## SiGe (No. 51)
PBEsol results
remark: without LO-TO splitting
highest zone-center phonon: 481 cm⁻¹
expt.: Si0.5Ge0.5 (diamond-type random alloy, Fd-3m): highest zone-centre phonon = 490 cm⁻¹ (film, 300 K, Raman scattering)

## PdReSe4 (No. 156), at 0.5 gigapascals
PBE results
density of states within about 0.2 eV of the Fermi level: 0.629 states/eV per atom
spin polarisation near the Fermi level: 68.16 %
largest spin moment on one atom: 0.775 μB

## SnSi4C5 (No. 160), (0001) biaxial strain, ε = +3%
PBEsol results
electron effective mass: 0.36 electron masses

## rutile MgF2 (No. 136)
PET-OMat-S (machine-learned potential) results
volume: 11.4 Å³ per atom
expt.: volume = 10.87 Å³/atom (diffraction)

## cubic perovskite PbSnO3
SevenNet-0 (machine-learned potential) results
volume: 14.0 Å³ per atom
expt.: PbSnO3 (Fd-3m): volume = 15.39 Å³/atom (diffraction)

## W3CP2 (No. 155)
PET-OMat-S (machine-learned potential) results
volume: 13.3 Å³ per atom

## Al3P2As (No. 156)
PBEsol results
electron effective mass: 0.32 electron masses

## AlBN2 (P-6m2)
LDA results
volume: 11.8 Å³ per atom

## ScGa2AlO6 (No. 8)
PBE results
density: 4.514 g/cm³
mean distance to the nearest neighbour: 1.865 Å
lattice constant a: 12.66 Å
lattice constant b: 3.108 Å
lattice constant c: 5.897 Å
β of the conventional cell: 103.0 °

## VMoN2 (No. 123)
PBEsol results
magnetic moment: 0.09 μB per atom

## Ta3Se8 (R-3)
PBE results
volume: 24.6 Å³ per atom

## CoPt2Fe (No. 123)
LDA results
magnetic moment: 1.36 μB per atom

## TiNbN2 (P4/mmm), -1% uniaxial strain along [100]
PBE results
density of states within about 0.2 eV of the Fermi level: 0.475 states/eV per atom
mean Fermi velocity: 7.681 10⁵ m/s
uniaxial stress, positive in tension: -2.903 GPa

## MgZnO2 (No. 115), shear strain of +3.6% between the [110] and [001] directions
rigid-ion Morse (force field) results
remark: without LO-TO splitting
highest zone-center phonon: 667 cm⁻¹

## Ge2SiN4 (No. 11)
PBE0@PBE results
calculated band gap: 4.72 eV

## rutile VO2 (No. 136), -0.5% [001] uniaxial strain
PBEsol results
volume: 9.6 Å³ per atom
expt.: unstrained VO2 (P42/mnm): volume = 9.77 Å³/atom (diffraction)